With PBEsol+SOC, we obtain for NiCu₂O₂ (space group R3̄m, No. 166) a N(E) within ~0.2 eV of EF of 0.463 states/eV per atom, a highest spin magnetic moment among all atomic sites of 0.827 μB and a largest absolute orbital contribution to an atom's magnetic moment of 0.059 μB. With LAK, we obtain for Ti₃HfC₄ (space group Cmmm, No. 65) (fixed NbTi₃C₄ cell) a N(E) within ~0.2 eV of EF of 0.119 states/eV per atom. With DFT-HSE06, we obtain for InAg₃La₂ (space group Cm, No. 8) a N(E) within ~0.2 eV of EF of 0.587 states/eV per atom. Calculations on Au₃Cr (space group Pm3̄m, No. 221) with DFT-r2SCAN yield a N(E) within ~0.2 eV of EF of 0.336 states/eV per atom, a Fermi-surface average of vF of 6.782 10⁵ m/s, a spin polarisation near the Fermi level of -15.18 % and a highest spin magnetic moment among all atomic sites of 4.076 μB. Calculations on L12 GaFe₃ (+4.5% shear deformation between [001] and [110]) with DFT-PBEsol yield a N(E) within ~0.2 eV of EF of 0.564 states/eV per atom, a Fermi-surface average of vF of 2.593 10⁵ m/s, a spin polarisation near the Fermi level of -0.93 %, a highest spin magnetic moment among all atomic sites of 2.339 μB, a strain-induced change in total energy of 9.996 meV atom⁻¹ and a shearing stress of 6.103 GPa. When unstrained GaFe3 (Fm-3m) is measured, the ordered moment is 1.7 μB (for Fe). Calculations on RhAg4 (space group I4/m) (+1.2% uniaxial strain along [001]) with DFT-HSE06 yield a N(E) within ~0.2 eV of EF of 0.301 states/eV per atom, a strain-induced change in total energy of 0.529 meV atom⁻¹ and a σ_uniaxial (tensile > 0) of 0.723 GPa. Calculations on Sb₄GaP₄As (space group Imm2, No. 44) with r2SCAN+SOC yield a N(E) within ~0.2 eV of EF of 0.311 states/eV per atom. With M06-SX, we obtain for ScLaP (space group I4/mmm, No. 139) a N(E) within ~0.2 eV of EF of 0.515 states/eV per atom. Calculations on AlAg₂Zn₂ (space group I4/mmm, No. 139) with DFT-r2SCAN yield a N(E) within ~0.2 eV of EF of 0.272 states/eV per atom, an orientationally averaged unscreened plasma frequency of 8.655 eV, an in-plane Drude plasma frequency of 9.076 eV, an intraband plasma frequency ωp (E ∥ c) of 7.745 eV, a mean ρ0 × λ over crystal directions of 8.905 10⁻¹⁶ Ω m² and a ρλ perpendicular to the c-axis of 8.091 10⁻¹⁶ Ω m². With optB88-vdW, we obtain for NiRu₃Ti₂ (space group R3̄m, No. 166) a N(E) within ~0.2 eV of EF of 1.225 states/eV per atom. With OFR2, we obtain for PtPb₄S₄Se (space group R3̄m, No. 166) (remark: doubtful) a N(E) within ~0.2 eV of EF of 0.395 states/eV per atom. Calculations on Ta2Mo (space group P4/nmm) with DFT-r2SCAN yield a N(E) within ~0.2 eV of EF of 0.838 states/eV per atom. Calculations on AuTa (space group P4/nmm, No. 129) (-2.4% [100] uniaxial strain) with DFT-PBEsol yield a N(E) within ~0.2 eV of EF of 0.778 states/eV per atom, a Fermi-surface average of vF of 5.043 10⁵ m/s and a σ_uniaxial (tensile > 0) of -4.542 GPa. With rev-vdW-DF2, we obtain for Ti₂SnTe₆ (space group P3̄1m, No. 162) a N(E) within ~0.2 eV of EF of 0.662 states/eV per atom. Calculations on TiHf₂N (space group P6₃/mmc, No. 194) with OFR2 yield a N(E) within ~0.2 eV of EF of 0.840 states/eV per atom. With MS-PBEl, we obtain for Sc2PN (space group P4/mmm) (at 3 GPa) a N(E) within ~0.2 eV of EF of 0.063 states/eV per atom. With mBEEF, we obtain for Cr₃Sr₂As₂O₂ (space group I4̄m2, No. 119) (under 8 GPa) a N(E) within ~0.2 eV of EF of 0.241 states/eV per atom, a spin polarisation near the Fermi level of 4.22 % and a highest spin magnetic moment among all atomic sites of 3.437 μB. As measured, Cr3Sr2As2O2 (I4/mmm) at ambient pressure has an ordered moment of 2.68 μB (for Cr, neutron powder diffraction). Calculations on MoC (space group Cmcm, No. 63) (under 8 GPa) with DFT (LDA) yield a N(E) within ~0.2 eV of EF of 0.459 states/eV per atom and a Fermi-surface average of vF of 6.106 10⁵ m/s. With r2SCAN+SOC, we obtain for NiCoS2 (space group P-4m2) (remark: not the ground state) a N(E) within ~0.2 eV of EF of 0.689 states/eV per atom, a highest spin magnetic moment among all atomic sites of 1.567 μB and a largest absolute orbital contribution to an atom's magnetic moment of 0.028 μB. With TASK, we obtain for GaIn₂N₂As (space group P3m1, No. 156) (+3% shear deformation between [11̄00] and [112̄0]) a N(E) within ~0.2 eV of EF of 0.060 states/eV per atom. Calculations on Sb4AlN5 (space group R3m) (on the lattice of In4AlN5) with DFT-PBEsol yield a N(E) within ~0.2 eV of EF of 0.326 states/eV per atom. Calculations on ZrHf₅O₃ (space group P31m, No. 157) with DFT-r2SCAN yield a N(E) within ~0.2 eV of EF of 0.229 states/eV per atom. With DFT (LDA), we obtain for Al₄YSr (space group F4̄3m, No. 216) (biaxially strained by +0.5% in the (110) plane) a N(E) within ~0.2 eV of EF of 0.567 states/eV per atom, a strain-induced change in total energy of 0.539 meV atom⁻¹ and an average of the two in-plane principal stresses (tension taken as positive) of 0.776 GPa. Calculations on hcp Co (space group P63/mmc) (-1% uniaxial strain along [1-100]) with DFT-r2SCAN yield a N(E) within ~0.2 eV of EF of 0.775 states/eV per atom, a spin polarisation near the Fermi level of -67.86 %, a highest spin magnetic moment among all atomic sites of 1.824 μB, a strain-induced change in total energy of 0.619 meV atom⁻¹ and a σ_uniaxial (tensile > 0) of -1.948 GPa. As measured, unstrained Co (P63/mmc) has an ordered moment of 1.71 μB (powder, for Co). Calculations on ThSi2-type YSi₂ (space group I4₁/amd, No. 141) with MS0 yield a N(E) within ~0.2 eV of EF of 0.333 states/eV per atom. Calculations on NbMoS₂Se₂ (space group P6̄m2, No. 187) (fixed MoVS₂Se₂ cell) with DFT (LDA) yield a N(E) within ~0.2 eV of EF of 0.565 states/eV per atom. With DFT (LDA), we obtain for L10 CuAu a N(E) within ~0.2 eV of EF of 0.274 states/eV per atom. Calculations on MnRuNiAl (space group F-43m) (+2.25% uniaxial strain along [001], other dimensions held) with r2SCAN+rVV10 yield a N(E) within ~0.2 eV of EF of 0.406 states/eV per atom, a Fermi-surface average of vF of 2.017 10⁵ m/s, a spin polarisation near the Fermi level of 74.08 %, a highest spin magnetic moment among all atomic sites of 3.513 μB, a strain-induced change in total energy of 5.617 meV atom⁻¹ and a σ_uniaxial (tensile > 0) of 6.087 GPa. Calculations on GaHf₂Ge₃ (space group R3̄m, No. 166) with optB88-vdW yield a N(E) within ~0.2 eV of EF of 0.692 states/eV per atom. Calculations on Al₅CoY (space group P4/mmm, No. 123) (fixed ScCoAl₅ cell) with DFT-PBEsol yield a N(E) within ~0.2 eV of EF of 0.264 states/eV per atom. With optB88-vdW, we obtain for Cu₃HfS₄ (space group P4̄3m, No. 215) (remark: doubtful: the average over energy may be far from the value at the Fermi level itself, and can even change the other way) a N(E) within ~0.2 eV of EF of 1.014 states/eV per atom. Calculations on NbWS₄ (space group P6̄m2, No. 187) with r2SCAN+D3(BJ) yield a N(E) within ~0.2 eV of EF of 0.444 states/eV per atom.